First-principles data

Task: estimate the r2SCAN result for Al₇Li [Fm3̄m].
Answer: mass density 2.54 g/cc, formation energy ΔEcp relative to the most competing phases 14 meV per atom, atomization energy per atom 3.37 eV atom⁻¹ and N(EF) 0.35 per eV per atom

Q: What does G0W0@r²SCAN give for K4TeO5 [P-1]?
A: The G0W0 quasiparticle lifetime of electrons 15 eV above the conduction band minimum is 2.53 fs.

Task: estimate the HSE06 result for CsF₈OP [P1̄].
Answer: computed VBM–CBM gap 6.43 eV

Q: What does r²SCAN+D4 give for N₂Sc₂Zr [P3̄m1]?
A: The mass density is 4.86 g/cc, the formation energy ΔEcp relative to the most competing phases is 70 meV per atom and the N(EF) is 0.30 per eV per atom.

Q: What does r2SCAN give for O₇Sn₂Ta₂ [P1] (NM calculation)?
A: The average volume per atom is 13.9 Å³/atom.
Measurements on O7Sn2Ta2 (Fd-3m) find a volume of 13.04 Å³/atom (diffraction).

Task: estimate the r²SCAN with the gap of HSE06, with independent particles result for SrCa6Pd3O12 [C2] (gap: HSE06).
Answer: thickness for OD 3 at 193 nm 88 nm, thin-film refractive index (n) at λ = 193 nm 2.25 and optical constant k of the film at 193 nm 1.18

Task: estimate the r²SCAN+U result for CrTiVO6 [Pc].
Answer: average volume per atom 10.1 Å³/atom

Task: estimate the HSE06 result for O₆Pt₂Sn [C2/m].
Answer: formation energy -0.85 eV atom⁻¹

Task: estimate the AMSET (on r²SCAN's bands) result for Rb2PbCdBr4Cl2 [P21/c] (wavelength: 266, thickness: 1200, diameter: 40, bias: 3, gap: HSE06, bands: semilocal).
Answer: photodiode electron mobility μn 9.1 cm² V⁻¹ s⁻¹ and hole mobility in the photodiode 3.0 cm² V⁻¹ s⁻¹

Q: What does r2SCAN give for the (10-1) surface of Cu2ZrTe2Se [C2/m]?
A: The surface energy per unit area is 0.28 J/m2.

Q: What does r2SCAN give for Na2LiTaNb2O6 [P3m1]?
A: The average volume per atom is 10.4 Å³/atom.

Task: estimate the HSE06 result for As₂GaGe₂LiSi₅ [P3m1].
Answer: computed smallest valence-to-conduction band separation at the same k-point 0.16 eV